Computed values

- gallium aluminum nitride (GaAl3N4) (#166): MACE-MPA-0+D3(BJ) (machine-learned potential) volume per atom 8 A^3/atom
- lead mercury tin selenide (Pb2HgSnSe4) (#10): DFT (LDA) volume per atom 25 A^3/atom
- tantalum tungsten molybdenum phosphide (TaWMo2P4) (#42): DFT-HSE06 volume per atom 14 A^3/atom
- aluminum niobium oxide (AlNbO4) (#216): DFT-r2SCAN volume per atom 24 A^3/atom
- Nb-Al compound Nb2Al (#140): DFT (LDA) volume per atom 17 A^3/atom
- CdPb4Te2Se3 (#8): BEEF-vdW volume per atom 33 A^3/atom
- trigonal Mg3Sb2, uniaxial [0001] strain of +1.5%: PBEsol+D3 volume per atom 25 A^3/atom; vs observed: unstrained Mg3Sb2 (P-3m1): volume 26.18 Å³/atom (diffraction)
- AgBiSnS4 (Imma): PET-OMAD-S (machine-learned potential) volume per atom 24 A^3/atom
- SnHfS2Se2 (#164), -0.5% (0001) biaxial strain: DFT (LDA) volume per atom 22 A^3/atom
- zirconium antimonide (ZrSb2) (#129): MS1 volume per atom 24 A^3/atom; vs observed: ZrSb2 (Pnnm): volume 24.13 Å³/atom (diffraction)
- Mg3BN3 (#123): DFT-HSE06 volume per atom 11 A^3/atom; vs observed: Mg3BN3 (P63/mmc): volume 12.46 Å³/atom (diffraction)
- yttrium hafnium antimonide (YHfSb) (#139): DFT-PBEsol volume per atom 24 A^3/atom
- spinel Al2CdO4 (#227): DFT-HSE06 volume per atom 10 A^3/atom
- Y2PdSn3 (Cm): MACE-MPA-0 (machine-learned potential) volume per atom 25 A^3/atom
- Zn2Cd4S3Se3 (#156): Stillinger-Weber (force field) volume per atom 25 A^3/atom
- Sr2Ba2SSe3 (#47): WC volume per atom 32 A^3/atom
- NiPd5 (P-62m): DFT-HSE06 volume per atom 15 A^3/atom
- magnesium indium gallium oxide (Mg3InGaO6) (#160): r2SCAN+D3(BJ)-ATM volume per atom 12 A^3/atom
- lead silver sulfide (PbAg2S2) (#164): PET-MAD-S 1.6 (machine-learned potential) volume per atom 22 A^3/atom
- Nb-Ru compound Nb3Ru (#71): r2SCAN+SOC volume per atom 17 A^3/atom
- Hf-Nb-Pd-In compound Hf3NbPdIn (#6): PET-OMat-S (machine-learned potential) volume per atom 20 A^3/atom
- ZnZr2Ti (P4/mmm): DFT (LDA) (remark: doubtful: it relaxed to a cell whose proportions differ from the given one's by over 8%) volume per atom 18 A^3/atom
- Y-Ru-Cu compound YRuCu (#74), +2% (001) biaxial strain: HISS volume per atom 17 A^3/atom
- Ag2InSnSb2 (R3m), -2.25% uniaxial strain along [0001]: DFT-r2SCAN volume per atom 26 A^3/atom